Simulation summary

crystal; symmetry; system; measured; theory; remark; top zone-centre optical mode [cm⁻¹]
Li3SbS4; P-43m; +0.5% biaxial strain in the (001) plane; -; PBEsol; without LO-TO splitting; 398
manganese aluminum; Pm-3m; +1.6% biaxial strain in the (110) plane, other dimensions held; -; HSE06; without LO-TO splitting; 280
TaNbCSn; P-3m1; -; -; PET-MAD-S 1.6 (machine-learned potential); without LO-TO splitting; 553
monoclinic hafnium oxide; -; +1.5% shear strain between [100] and [010]; unstrained HfO2 (P21/c): highest zone-centre phonon 773 cm⁻¹ (Raman scattering); r²SCAN; without LO-TO splitting; 772
Rb4LiI5; R-3m; -; -; r²SCAN; without LO-TO splitting; 206
Li2PdO3; C2/m; -; -; r²SCAN+D3(BJ)-ATM; without LO-TO splitting; 593
NbIrCo2; P4/mmm; +0.8% biaxial strain in the (110) plane; -; PET-OMat-S (machine-learned potential); without LO-TO splitting; 220
Li2HgSnSeTe3; Cm; -; -; PBEsol; without LO-TO splitting; 371
Ga4BP5; I-4m2; -; -; PBEsol; without LO-TO splitting; 627
CoAs2; P21/c; -; -; r²SCAN; without LO-TO splitting; 323
PbSi4O9; C2; -; -; r²SCAN; without LO-TO splitting; 1065
MgCaO2; R3m; at 4 GPa; -; PBEsol; without LO-TO splitting; 570
RuPd2NiGe2; P-4m2; +1.5% uniaxial strain along [001]; -; HSE06; without LO-TO splitting; 279
In3Ga2P4Sb; R3m; +1.6% biaxial strain in the (0001) plane, other dimensions held; -; N12; without LO-TO splitting; 354
Fe3Ga; Immm; +2% uniaxial strain along [010]; -; HSE06; without LO-TO splitting; 268
La6As2SbBi3; C2/m; at 1.5 GPa; -; PET-MAD-S 1.6 (machine-learned potential); without LO-TO splitting; 146
Zn5HgO6; C2/m; -; -; PBEsol; without LO-TO splitting; 498
Ba5SSe4; Immm; +1.6% uniaxial strain along [010]; -; PBEsol; without LO-TO splitting; 194
Y3Sc2AlN6; C2/m; -; -; PBEsol; without LO-TO splitting; 623
SrCaSb4; P-1; -1% biaxial strain in the (001) plane; -; PBEsol; without LO-TO splitting; 181
LiIrSSe; R3m; -; -; PBEsol; without LO-TO splitting; 546
NbWSSe3; P3m1; -0.8% biaxial strain in the (0001) plane; -; r²SCAN+D3(BJ); without LO-TO splitting; 393
RbMg4P2As; P4/mmm; +3.6% uniaxial strain along [100], other dimensions held; -; PBEsol; without LO-TO splitting; 347
LaZn2P2; I4/mmm; -; -; HSEsol; without LO-TO splitting; 292
Nb8Al; Fmmm; -; -; PBEsol; without LO-TO splitting; 290
PdAuNiSn2; P3m1; -; -; HSE06; without LO-TO splitting; 209
YCo2Zn; R3m; -; -; PBEsol; without LO-TO splitting; 248
ZrO2; C2/m; -; ZrO2 (monoclinic, P21/c): highest zone-centre phonon 757 cm⁻¹ (highest Raman-active mode, Raman spectroscopy); PBEsol; without LO-TO splitting; 759
Mg6SO3Se2; P1; +1% biaxial strain in the (100) plane; -; PBEsol; without LO-TO splitting; 538
TiIrCu; Cmcm; on the lattice of ZrIrCu; -; PET-OMAD-S (machine-learned potential); without LO-TO splitting; 228
HfSn4S3Se7; P3m1; -; -; r²SCAN+D3(BJ); without LO-TO splitting; 328
BaTa2As2O11; R-3m; -2.4% biaxial strain in the (11-20) plane; -; r²SCAN; without LO-TO splitting; 1088